Calculations on the (110) surface of MnPtAs in F-43m (10.5 Å film) with GGA-PBEsol yield a magnetic moment of 1.34 μB per atom.
Calculations on a (110)-oriented GeSiZr surface in No. 22 (8.9 Å thick film) with DFT-LDA yield a work function φ of 4.16 eV.
With GGA-PBE, we obtain for ordered LiFeP<sub>0.5</sub>Sb<sub>0.5</sub> in No. 99 a spin polarisation near the Fermi level of -32.53 % and a maximum spin magnetic moment on a single atom of 0.429 μ_B.
Calculations on BN in F-43m with GGA-PBE yield a lattice constant a of 3.623 angstrom, a density of 3.466 g/cm3, a ⟨d<sub>NN</sub>⟩ of 1.569 angstrom and a mean N–neighbor distance (4 nearest neighbors) of 1.569 angstrom. In experiments on BN (F-43m), a = 3.617 Å (X-ray diffraction) and the density is 3480 kg/m³ (cubic (β)).